DFT results

* Sr7Zr(BO3)6 in R-3: DD-r2SCANH with spin-orbit coupling calculated band gap 7.7 eV
* Cs2Zr6TiTa2C6Bi4 in R-3: r²SCAN surface energy of the lowest termination of the easiest face 0.06 J/m²
* Mo3NiPt2 in P21/m, (001) facet: r²SCAN adsorption energy of F by r2SCAN -0.96 eV
* LaHfO3F in Cc: r²SCAN bulk modulus 128 GPa
* M-ErTaO4: HSE (remark: 4f levels left out) calculated least direct gap 5.91 eV
* VO(AsO4) in Pnma: r²SCAN volume 13 Å³/atom; vs observed: VO(AsO4) (P21/c): volume 11.92 Å³/atom (298 K, diffraction)
* FeHf2N4 in Cmcm: r²SCAN energy of formation -1.2 eV/atom
* NdSmGa2O6 in P21/m: HSE (remark: 4f levels left out) calculated band gap 5.6 eV
* KBeAs in P63/mmc: r2SCAN+rVV10 bulk modulus 44 GPa
* Na2Y7 in P-3m1: r2SCAN+rVV10 (remark: the magnetic order is undecided) net moment 0.3 μB/atom
* Lu3Al5O12 in Ia-3d: r²SCAN depth of the self-trapped electron's level 1.20 eV, electron self-trapping energy 0.24 eV, depth of the level of an electron self-trapped on Lu 1.20 eV
* costibite CoSbS in Pmn21: HSE calculated least direct gap 1.12 eV, calculated band gap with spin-orbit coupling 0.57 eV; vs observed: CoSbS (Pbca): band gap 0.62 eV (single crystal, 10 K, absorption edge in optical conductivity), band gap 0.69 eV (thermal gap from high-temperature resistivity, Arrhenius fit of resistivity)